Computed values

At the mBEEF level, Cs2InCrI6 [Fm-3m, No. 225] (remark: not the ground state) shows a computed widest gap near the Fermi level of 0.685 eV and a computed gap between filled and empty levels of 0.685 eV. According to PBEsol, HfZrPt12Ag2 [I4/mmm, No. 139] has a density of states within about 0.4 eV of the Fermi level of 0.787 states/eV per atom and an energy of mixing from HfPt6Ag and ZrPt6Ag in the Cmmm structure of 0.087 meV/atom. At the PBEsol level, PdAuSn6Sb2 [C2] (remark: doubtful) shows a density of states within about 0.2 eV of the Fermi level of 0.436 states/eV per atom. According to PBEsol, IrCo8Ni3 [P3m1, No. 156] has a formation energy of 0.0 eV/atom. According to r2SCAN, La2AsSe [Pmmn, No. 59] has a density of states within about 0.4 eV of the Fermi level of 0.393 states/eV per atom. According to PET-MAD-S 1.6 (machine-learned potential), V_Se^0 (site 3 of 6) in TaMo3Se6Te2 [Cm, No. 8] (relative to the pure elements, supercell of 24 atoms) (remark: doubtful: it includes the strain energy of another functional's geometry) has a formation energy of 3.4 eV. At the PBEsol level, V4W [R-3m] shows a volume of 13 Å³/atom. According to r2SCAN, Ta2Fe3Ga [P6_3/mmc, No. 194] has a net magnetic moment of 0.9 μB/atom. At the HSE06 level, a neutral Se-on-S antisite (site 1 of 3) in Pt4S3Se4Te [Cm] (24-atom cell, from the pure elements) (remark: doubtful: it includes the strain energy of another functional's geometry) shows a formation energy of -0.2 eV. According to r2SCAN+rVV10, Sr2PbSnO6 [P2_1/c, No. 14] has a volume of 14 Å³/atom. At the SG4 level, Ta substituting for Mo in W3MoCrN5 [P3m1] (1 in 4) shows a density of states within about 0.4 eV of the Fermi level of 0.608 states/eV per atom. At the PET-OMat-S (machine-learned potential) level, β-MoB shows a formation energy of -0.5 eV/atom. Experiment gives MoB (I41/amd) a formation enthalpy of -103.9 kJ/mol (powder, 298 K). At the DD-r2SCANH level, Rb2NaZrOF5 [I4mm, No. 107] shows a computed widest gap near the Fermi level of 9.525 eV and a computed gap between filled and empty levels of 9.525 eV. At the HSE06 level, a (010)-cut slab of WIrCo2 (~9 Å thick ({10-10} of the parent hexagonal lattice)) shows a density of states within about 0.2 eV of the Fermi level of 0.400 states/eV per atom, a spin polarisation near the Fermi level of -12.74 % and a largest spin moment on one atom of 1.811 μB. At the r2SCAN level, the BaPd2Al5 (010) surface [Immm, No. 71] (7.3 Å thick) shows a mean distance to the nearest neighbour of 2.601 Å, a distance between the film's outermost nuclei of 6.043 Å and a shortest distance between two atoms of 2.382 Å. At the r2SCAN+SOC level, the BaSr2Cu (11-20) surface [R-3m, No. 166] (10.9 Å thick) shows a work function of 2.5 eV.